Simulation summary

PBE gives NbWS2Se2 (space group P-6m2, hexagonal) (remark: doubtful: it includes the strain energy of another functional's geometry) a formation energy per atom of -0.78 eV atom⁻¹.
PBEsol predicts that Fe3Co (space group Pmm2) has a density of states N(E) averaged over approximately E_F ± 0.2 eV of 1.385 states/eV per atom, a Fermi velocity averaged over the Fermi surface of 2.726 10⁵ m/s, a direction-averaged Drude plasma frequency of 5.997 eV and a ρ_0λ averaged over transport directions of 4.526 10⁻¹⁶ Ω m².
MACE-MPA-0 (machine-learned potential) gives wurtzite ZnO (space group P63mc, hexagonal) (+0.8% uniaxial deformation along [1-100]) a lowest q = 0 optical phonon frequency ν_opt (minus sign if imaginary) of 92.80 1/cm.
SevenNet-0+D3(BJ) (machine-learned potential) gives Ga2TeSe (space group R3m) (remark: without LO-TO splitting) a top zone-centre optical mode of 271 1/cm.
PET-OMat-S+D3(BJ) (machine-learned potential) predicts that Nb2TaK3O9 (space group Cmmm, orthorhombic) (+0.5% uniaxial deformation along [010]) has a volume of 13.1 A^3/atom.
r2SCAN gives Ga5PAs4 (space group R3m) a density ρ of 5.079 g/cm^3, a mean nearest-neighbor separation of 2.422 angstrom, a lattice parameter along the a axis of 3.975 angstrom, a length of lattice vector c of 48.70 angstrom and an average distance from the Ga site to its 4 nearest neighbors of 2.435 angstrom.
PBEsol predicts that ZnCdMg2S4 (space group C2/m, monoclinic) has a lowest q = 0 optical phonon frequency ν_opt (minus sign if imaginary) of 75.82 1/cm.
SevenNet-l3i5 (machine-learned potential) predicts that SnZnO3 (space group Cm, monoclinic) has a Voigt–Reuss–Hill shear modulus of 26.66 GPa, an E_Hill of 72.94 GPa, a VRH Poisson's ratio of 0.368, a longitudinal wave velocity of the polycrystalline aggregate of 4.679 km/s, a transverse wave speed c_T in a polycrystalline solid of 2.138 km/s and a Θ_D (elastic) of 303.4 K.
GW (G0W0@PBE) predicts that GeSi7 (space group P-43m) has a calculated E_gap of 0.90 eV.
vdW-DF predicts that NaKCoF4 (space group I4mm) (remark: doubtful: it includes the strain energy of another functional's geometry) has a formation energy per atom of -2.57 eV atom⁻¹.
PBEsol gives Y2ScAlO6 (space group I4/m) a formation energy per atom of -3.45 eV atom⁻¹.
RPBE predicts that TiHfO4 (space group I-4m2, tetragonal) (+2% uniaxial deformation along [001]) has a volume of 13.4 A^3/atom.
PBE gives FeLiPO4 (space group Fdd2, orthorhombic) (FM) a formation energy per atom of -1.89 eV atom⁻¹. Measurements on FeLiPO4 (Pnma) find a formation enthalpy of -1616 kJ/mol (high-temperature drop calorimetry).
PBE gives CuAu3 (space group Pm-3m) (on the lattice of LiAu3) (remark: doubtful) a density of states N(E) averaged over approximately E_F ± 0.2 eV of 0.270 states/eV per atom and a Fermi velocity averaged over the Fermi surface of 9.016 10⁵ m/s.
PBE predicts that Mn3InAuO8 (space group Cm, monoclinic) has a largest on-site spin moment of 2.450 μ_B.
PBE gives HfZrPb2O6 (space group P4/mmm, tetragonal) (constrained to the Pb2ZrTiO6 lattice) a mean nearest-neighbor separation of 2.202 angstrom and an average distance from the Hf site to its 6 nearest neighbors of 2.034 angstrom.